As measured, V2ZnO6 (C2) at ambient pressure has a volume of 11.07 Å³/atom (diffraction). According to DFT (r2SCAN), V2ZnO6 (Amm2) (under 4 GPa) has a mean atomic volume of 14.1 Å^3/atom.
According to hybrid DFT (HSE06), Mg6Ga3Si2Ge (C2) has a mean atomic volume of 19.6 Å^3/atom.